Calculations on WCoIr in Imma with PBEsol yield a lattice constant a of 4.672 Å, a lattice constant b of 5.079 Å, a lattice constant c of 6.789 Å, a density of 17.93 g/cm³ and a mean distance to the nearest neighbour of 2.515 Å.
With MACE-MPA-0+D3(BJ) (machine-learned potential), we obtain for HfSSe in P3m1 (P3m1 atomic arrangement with 25% mixed pairs) a volume of 23 Å³/atom.
Calculations on WSi2 in P6/mmm with PBEsol (remark: doubtful: it includes the strain energy of another functional's geometry) yield an energy relative to the P6422 structure of 615.5 meV/atom.
With PBE, we obtain for HfSi7C8 in P3m1 a formation energy of -0.2 eV/atom.
With HSE06@PBE, we obtain for HfS2 in P2_1/c a computed band gap of 1.9 eV. In the lab, HfS2 (CdI2-type layered hexagonal, P-3m1) shows a band gap of 2.01 eV (single crystal, 300 K, optical absorption).
With r2SCAN, we obtain for ordered Sn0.25Ge0.25Si0.5O2 in C2 ([100] axis strained uniaxially by +0.8%) a volume of 15 Å³/atom.
Calculations on TiInP2 in P4/mmm (at the lattice parameters of ScInP2) with LDA yield a density of states within about 0.2 eV of the Fermi level of 0.659 states/eV per atom, a mean Fermi velocity of 4.422 10⁵ m/s and a largest spin moment on one atom of 0.000 μB.
With PBE, we obtain for HfSi4C5 in I-4 a computed smallest direct gap of 1.974 eV.
With HSEsol, we obtain for HfPtSe4 in P2/m a computed smallest direct gap of 1.206 eV.
Calculations on ordered NiGe0.25Si0.75 in P2_1 (-4.5% (001) biaxial strain) with PBEsol yield a longest distance from Si to its first shell of neighbours of 2.755 Å and a strain normal to the (001) plane of 6.649 %.
Calculations on PtNi3Ge4 in R3 with LDA yield a density of states within about 0.2 eV of the Fermi level of 0.432 states/eV per atom.
Calculations on Zn3CTe in Pmmm with r2SCAN+D3(BJ) yield a computed band gap of 0.0 eV.
Calculations on Mg3Al2N4 in C2/c (uniaxial [100] strain of +2.4%, laterally clamped) with PBE yield a mean electron effective mass of 0.25 m_e.
Calculations on cubic perovskite RbPbI3 with SCAN yield a computed band gap of 1.5 eV.
Calculations on Tb3Fe4Sn4 in Fmm2 with PBE yield a volume of 22 Å³/atom.
Calculations on CuCrO2 in C2/m (+0.5% (001) biaxial strain) with PBEsol yield a volume of 11 Å³/atom. In the lab, unstrained CuCrO2 (R-3m) shows a volume of 10.91 Å³/atom (diffraction).
With PET-OMAD-S+D3(BJ) (machine-learned potential), we obtain for ordered GaP0.4As0.4Sb0.2 in Cm ((001) in-plane biaxial strain of +2%, no out-of-plane cell relaxation) an energy relative to the unstrained cell of 8.689 meV/atom and a mean in-plane stress, positive in tension of 3.042 GPa.
With PBEsol, we obtain for anatase-type ZrO2 a computed band gap of 3.9 eV. Experimentally, ZrO2 (P21/c) has a band gap of 5.3 eV.
Calculations on a nanosheet of CuAlPBr (biaxially strained in plane by +0.5%) with r2SCAN yield a density of states within about 0.2 eV of the Fermi level of 0.473 states/eV per atom.
With GW (G₀W₀@PBE), we obtain for rutile-type SiO2 ([110] axis strained uniaxially by -1.2%) a computed smallest direct gap of 7.886 eV. When unstrained SiO2 (P42/mnm) is measured, the optical gap is 8.75 eV (single crystal, 290 K, optical absorption threshold).
With SCAN, we obtain for Sr2TiSnO6 in P4/mmm a formation energy of -3.0 eV/atom.
With PET-MAD-S 1.6 (machine-learned potential), we obtain for Ga2NP in P3m1 a shear modulus (Hill average) of 62.11 GPa, a Young's modulus (Hill average) of 158.2 GPa, an elastic constant C11 of 194.9 GPa, an elastic constant C12 of 72.29 GPa, an elastic constant C13 of 65.71 GPa and an elastic constant C33 of 258.1 GPa.
Calculations on MoSSe in P-6m2 (-0.8% (0001) biaxial strain) with GFN1-xTB (tight binding) (remark: doubtful: it relaxed to a cell whose proportions differ from the given one's by over 8%) yield a computed band gap of 0.6 eV. In the lab, MoSSe (P3m1) shows a band gap of 1.96 eV (film, 1 layer, 13 K, scanning tunnelling spectroscopy).
With PET-OMAD-S (machine-learned potential), we obtain for RuCu in Cmmm a formation energy of 0.4 eV/atom.
With PBE, we obtain for Fe2Pt3Ni3 in P-4m2 a formation energy of -0.2 eV/atom.
With WC, we obtain for AuO2 in Fm-3m (remark: doubtful: it includes the strain energy of another functional's geometry) an energy relative to the Fd-3m structure of 91.13 meV/atom.
Calculations on ordered In0.5Ga0.5S in R3m (+2% (0001) biaxial strain) with PBE+D3(BJ) yield a volume of 24 Å³/atom.
Calculations on Pd2Si in P6_3/mmc with r2SCAN yield a formation energy of -0.5 eV/atom. Experimentally, Pd2Si (P-62m) has a formation enthalpy of -240 kJ/mol, or -0.828 eV/atom (298 K).
With PET-MAD-S 1.6 (machine-learned potential), we obtain for W4MoN5 in Cm a lowest optical phonon at the zone centre (negative if imaginary) of 104.7 cm⁻¹.
Calculations on PdMnSbBi in P3m1 (-0.75% (0001) biaxial strain) with PBEsol yield a net magnetic moment of 0.0 μB/atom.
Calculations on K2Pb2Si2O7 in P-3 with SevenNet-0 (machine-learned potential) yield a volume of 17 Å³/atom.
With PBE, we obtain for ordered Zr0.5Hf0.5SnO4 in I-4 (remark: doubtful) a hole mass (harmonic mean over directions) of 2.250 m_e.